Simulation summary

polar orthorhombic (Pca21) Hf0.5Zr0.5O2 with Sc on 6.25% of the cation sites and compensating vacancies on 1.56% of the O sites ((001) film at -1% biaxial strain, one quasi-random Hf15Zr15Sc2O63 cell) was studied in HSE06 on r2SCAN+rVV10 geometries (remark: not checked against measurements), where its theoretical band gap E<sub>g</sub> (counting any defect levels) equals 5.03 eV. Within HSE06 on r2SCAN+rVV10 geometries, antipolar orthorhombic (Pbca) HfO<sub>2</sub> doped with 3.12 cat.% Sr, charge-compensated by oxygen vacancies on 1.56% of the O sites (ε<sub>xx</sub> = ε<sub>yy</sub> = +3% referred to the polar phase's (111) plane, this phase's own lowest-energy orientation, one SQS realization, Hf<sub>31</sub>SrO<sub>63</sub>) (remark: not checked against measurements) is found to have a theoretical band gap E<sub>g</sub> (counting any defect levels) of 5.80 eV. rocksalt MgO ((001) film clamped to the lattice of TiN, space group Fm-3m) was studied in PBEsol (remark: not checked against measurements; functionals give different space groups), where its theoretical band gap E<sub>g</sub> equals 4.66 eV. AlN with 8.33% cation-site Sc doping in the layered-hexagonal (h-BN-type) phase, layers held planar (Al<sub>44</sub>Sc<sub>4</sub>N<sub>48</sub> SQS supercell, one configuration, coherent with wurtzite (0001) at -1% biaxial strain) was studied in HSE06 on r2SCAN+rVV10 geometries (remark: this method missed its lab check), where its theoretical band gap E<sub>g</sub> (counting any defect levels) equals 3.86 eV. Within HSE06 on r2SCAN+rVV10 geometries, Si-substituted Pbca HfO<sub>2</sub> (antipolar orthorhombic), Si/(all cations) = 12.5% (relaxed lattice parameters and positions (zero stress), one Hf<sub>28</sub>Si<sub>4</sub>O<sub>64</sub> SQS, no configurational averaging) (remark: not checked against measurements) is found to have a theoretical band gap E<sub>g</sub> (counting any defect levels) of 5.47 eV. Within HSE06 on r2SCAN+rVV10 geometries, Ni-doped tetragonal (P42/nmc) HfO<sub>2</sub> with Ni on 3.12% of cation sites and compensating vacancies on 1.56% of O sites (relaxed lattice parameters and positions (zero stress), one Hf<sub>31</sub>NiO<sub>63</sub> SQS, no configurational averaging) (remark: not checked against measurements; the tetragonal cell is distorted, and is tetragonal only on average) is found to have a theoretical band gap E<sub>g</sub> (counting any defect levels) of 5.16 eV. perovskite BaTiO3 with 5 Zr for Ti in 8 formula units (one quasi-random cell, stress-free, space group Amm2) was studied in r2SCAN+rVV10 (remark: not checked against measurements; functionals give different space groups), where its theoretical band gap E<sub>g</sub> equals 3.10 eV. the rock-salt phase of Al<sub>0.75</sub>Sc<sub>0.25</sub>N containing 2.08 at.% Zn (cation basis) and 2.08 at.% O (anion basis) (relaxed lattice parameters and positions (zero stress), one Al<sub>35</sub>Sc<sub>12</sub>ZnN<sub>47</sub>O SQS, no configurational averaging) was studied in LDA (remark: the same calculation in HSE06 missed its lab check), where its theoretical band gap E<sub>g</sub> (counting any defect levels) equals 1.73 eV. Within HSE06 on r2SCAN+rVV10 geometries, Ca-doped tetragonal (P42/nmc) Hf<sub>0.5</sub>Zr<sub>0.5</sub>O<sub>2</sub> with Ca on 3.12% of cation sites and compensating vacancies on 1.56% of O sites (ε<sub>xx</sub> = ε<sub>yy</sub> = -3% referred to the polar phase's (001) plane, this phase's own lowest-energy orientation, one SQS realization, Zr<sub>16</sub>Hf<sub>15</sub>CaO<sub>63</sub>) (remark: not checked against measurements) is found to have a theoretical band gap E<sub>g</sub> (counting any defect levels) of 5.50 eV. Within optB86b-vdW, a vdW trilayer of MoS<sub>2</sub> (AbA, bottom), MoS<sub>2</sub> (BaB, middle) and WS<sub>2</sub> (AcA, top) (site order bottom to top, uppercase = anion, coherently strained layers) (remark: not checked against measurements) is found to have a theoretical band gap E<sub>g</sub> of 1.08 eV. Ruddlesden-Popper distrontium titanate was studied in DD-PBE0 on r2SCAN+rVV10 geometries, where its theoretical band gap E<sub>g</sub> equals 3.82 eV. Measurements on it find an optical gap of 3.46 eV (from a Tauc plot for an indirect gap, at an unstated temperature, by diffuse reflectance, on a powder). Within HSE06 on r2SCAN+rVV10 geometries, w-Al<sub>0.75</sub>Sc<sub>0.25</sub>N:Ga with Ga at 16.7% of cation sites ((0001) layer, +1% biaxial strain, one quasi-random Al<sub>28</sub>Sc<sub>12</sub>Ga<sub>8</sub>N<sub>48</sub> structure, lowest polarization-inversion path found with no constraint on the path, 48 formula units) is found to have a theoretical band gap E<sub>g</sub> (at the transition state) of 4.15 eV.